Computed values

crystal & space group & case & method & remark & result & expt. \\
\hline
HfPdCuIn & F$\bar{4}$3m & - & HSE & without LO-TO splitting & top zone-centre optical mode 158 cm^-1 & - \\
GaAl4N2As3 & R3m & +1.5% biaxial strain in the (0001) plane, other dimensions held & PET-MAD-S 1.6 (machine-learned potential) & - & frequency of the lowest Γ-point optical mode (negative values denote imaginary frequencies) 55.26 cm^-1 & - \\
YCu4Zn2 & I4/mmm & +2.25% biaxial strain in the (001) plane & HSE & - & calculated E$_{g}$ 0.00 eV & - \\
AgRuGa & Pmmm & - & GGA-PBEsol & - & density of states within about 0.2 eV of the Fermi energy 0.555 states/eV per atom; modulus of rigidity (Hill average) 49.18 GPa; Hill-averaged Young's modulus 131.1 GPa; direction-averaged Drude plasma frequency 5.654 eV; bulk resistivity × MFP, directional mean 10.96 10⁻¹⁶ Ω m²; VRH Poisson's ratio 0.333 & - \\
BeTe & P$\bar{3}$m1 & - & rVV10 & - & average volume per atom 23.9 Å3/atom & - \\
Heusler TaCo$_{2}$Al & - & -2.25% biaxial (001) strain at constant perpendicular cell length & GGA-PBEsol & - & magnetic moment per atom 0.46 μB/atom & unstrained TaCo2Al (Fm-3m): saturation moment per atom = 0.375 μB \\
Cs$_{2}$Mg$_{2}$Si$_{2}$O$_{7}$ & P$\bar{3}$1m & - & PET-OMAD-S (machine-learned potential) & - & C$_{44}$ 51.71 GPa; VRH Poisson's ratio 0.270; longitudinal sound speed in the polycrystalline material 6.212 km/s; aggregate shear-wave velocity V$_{S}$ 3.487 km/s; Debye temperature from elastic constants 494.6 K & - \\
alpha-MoB$_{2}$ & - & - & LDA & - & density of states within about 0.2 eV of the Fermi energy 0.476 states/eV per atom; avg. Fermi velocity v$_{F}$ 6.593 10⁵ m/s & - \\
AlTaPt$_{2}$ & Pmm2 & lattice parameters set to MgTaPt$_{2}$ values & MS2 & - & density of states within about 0.2 eV of the Fermi energy 0.462 states/eV per atom; avg. Fermi velocity v$_{F}$ 4.550 10⁵ m/s & - \\
ordered Zn$_{0.5}$Hg$_{0.5}$Te & P3m1 & under biaxial strain of -3% in the (11$\bar{2}$0) plane & WC & - & ΔE vs. the undeformed cell 11.35 meV/atom; average in-plane normal stress (+ tensile, − compressive) -1.732 GPa & - \\
Ta$_{2}$WNb$_{3}$ & Amm2 & - & r²SCAN & - & density 12.96 g/cc; mean NN distance 2.803 angstrom; a 3.260 angstrom; b-axis lattice constant 4.672 angstrom; lattice parameter c 13.87 angstrom; average of the 8 shortest interatomic distances from the Nb site 2.844 angstrom & - \\
InGa$_{2}$Al$_{3}$As$_{6}$ & P3m1 & - & DD-r2SCANH & - & calculated smallest valence-to-conduction band gap at the same k-point 1.514 eV & - \\
TiAgZnSn & P4mm & - & LAK & - & average volume per atom 19.2 Å3/atom & - \\
ordered In$_{0.5}$Al$_{0.5}$As$_{0.5}$Sb$_{0.5}$ & P222$_{1}$ & - & r2SCAN+D3(BJ) & - & calculated E$_{g}$ 0.59 eV & - \\
KLi2Sb & Fm-3m & - & AM05 & - & CBM effective mass 0.48 mₑ & - \\
MgZr$_{2}$C & R3m & lattice parameters set to MgTi$_{2}$C values & HSEsol & - & density of states within about 0.2 eV of the Fermi energy 0.571 states/eV per atom; avg. Fermi velocity v$_{F}$ 3.281 10⁵ m/s & - \\